Simulation summary

## Zn3Mg2S2Te3 in No. 160
r2SCAN meta-GGA results
calculated smallest direct gap: 1.125 eV

## Ag3Nb5 in No. 35
r2SCAN meta-GGA results
volume: 18 Å³/atom

## Pb2GeI6 in R-3m
rVV10 results
density: 5.682 g/cm³
mean distance to the nearest neighbour: 3.209 Å
lattice constant a: 4.486 Å
lattice constant c: 62.80 Å
mean distance from the I site to its 3 nearest neighbours: 3.209 Å

## L10 NiFe in P4/mmm, +1.5% uniaxial strain along [110]
LDA (VWN) results
net moment: 1.6 μB/atom
expt.: unstrained Fe0.5Ni0.5 (alloy, Fm-3m): saturation moment per atom 1.65 μB (magnetisation)

## C24H18N6 in No. 2, at 0.5 GPa
r²SCAN+rVV10 results
volume: 9 Å³/atom
expt.: C24H18N6 (P-1) at ambient pressure: volume 10.20 Å³/atom (298 K, diffraction)

## AlZn3ScO6 in No. 160, -1.5% biaxial strain in the (11-20) plane
rigid-ion Morse (force field) results
volume: 11 Å³/atom

## Ir5Si3 in No. 65
GGA-PBEsol results
volume: 13 Å³/atom

## SnAg3 in No. 225
GGA-PBEsol results
density of states within about 0.2 eV of the Fermi level: 0.220 states/eV per atom
mean Fermi velocity: 11.73 10⁵ m/s
elastic constant C11: 94.14 GPa
elastic constant C12: 99.22 GPa
elastic constant C44: 48.91 GPa

## Mn5C3 in No. 140
r2SCAN meta-GGA results
remark: doubtful: a missing or small moment may come from starting with too little spin, or none
bulk modulus: 366 GPa

## SnMn3 in No. 194, +3.6% shear strain between [0001] and [1-100]
HISS results
net moment: 2.8 μB/atom

## BAl2Sb2As in P3m1
HSE06 hybrid DFT results
energy of formation: 0.2 eV/atom

## RuW6Ta in No. 123
r2SCAN meta-GGA results
bulk modulus: 303 GPa

## RuTiZrBa3O9 in No. 38
r2SCAN meta-GGA results
energy of formation: -3.0 eV/atom

## GaNi2Pt in No. 119
GGA-PBEsol results
volume: 12 Å³/atom

## ZrHfSr2P4 in No. 2
HSE06 hybrid DFT results
calculated band gap: 0.0 eV

## HfBaN2 in No. 129
HSE06 hybrid DFT results
calculated smallest direct gap: 2.329 eV
expt.: smallest direct gap 2.18 eV (298 K, diffuse reflectance)

## In3Ag2Ni6Pd in No. 156, on the lattice of PdNi6Cu2In3
GGA-PBEsol results
calculated band gap: 0.0 eV

## InZn4Cu5 in No. 123, +0.8% uniaxial strain along [110]
r²SCAN+SOC results
density of states within about 0.2 eV of the Fermi level: 0.223 states/eV per atom

## FeCl2F6 in No. 148, at 6 GPa
r²SCAN+D3(BJ) results
lattice constant a: 6.799 Å
lattice constant c: 8.418 Å
density: 3.559 g/cm³
mean distance to the nearest neighbour: 1.781 Å
shortest distance from Cl to its first shell of neighbours: 1.882 Å
longest distance from Cl to its first shell of neighbours: 1.882 Å

## Li2GeO3 in No. 44
SOGGA results
calculated smallest direct gap: 3.059 eV
expt.: Li2GeO3 (Cmc21): optical gap 6.0 eV

## AuPdV2S4 in No. 149, +0.5% uniaxial strain along [0001]
r2SCAN meta-GGA results
lattice constant a: 5.477 Å
lattice constant c: 15.13 Å
density: 6.763 g/cm³
mean distance to the nearest neighbour: 2.324 Å
shortest distance from V to its first shell of neighbours: 2.328 Å
longest distance from V to its first shell of neighbours: 2.342 Å

## U3O8 in No. 162
r2SCAN meta-GGA results
largest spin moment on one atom: 0.964 μB

## alpha-quartz GeO2 in P3121, -1% uniaxial strain along [0001]
HSE06 hybrid DFT results
remark: doubtful
hole mass (harmonic mean over directions): 3.577 m_e

## Rb2Ga2PbSn in P4mm
HSE06 hybrid DFT results
calculated band gap: 0.0 eV

## stannite SnCdCu2Se4 in No. 121, +2.25% shear strain between [100] and [001]
HSE06 hybrid DFT results
calculated band gap: 0.6 eV
expt.: unstrained SnCdCu2Se4 (I-42m): band gap 0.96 eV

## Sb3Te4 in No. 166, on the lattice of Sb3Se4
DFT-LDA results
density of states within about 0.2 eV of the Fermi level: 0.388 states/eV per atom

## MoPtAgAl in F-43m
HSE06 hybrid DFT results
remark: doubtful: the cell is unstable against strain in DFT
elastic constant C11: 171.6 GPa
elastic constant C12: 176.3 GPa
elastic constant C44: 91.60 GPa

## Ti2W3Ta3 in No. 71, at 16 GPa
SG4 results
density of states within about 0.2 eV of the Fermi level: 1.022 states/eV per atom

## PbPd7P2 in No. 139
r2SCAN meta-GGA results
lattice constant a: 4.000 Å
lattice constant c: 19.93 Å
density: 10.56 g/cm³
mean distance to the nearest neighbour: 2.499 Å
shortest distance from Pb to its first shell of neighbours: 2.829 Å
longest distance from Pb to its first shell of neighbours: 2.959 Å

## Al2CuPt2CoTi2 in No. 115
DFT-LDA results
remark: not the ground state
net moment: 0.2 μB/atom

## Zn2Ni3Y3N2 in No. 166
GGA-PBEsol results
energy of formation: -0.4 eV/atom

## NdSiO in C2/m
SevenNet-0 (machine-learned potential) results
remark: not the ground state
energy of formation: -2.1 eV/atom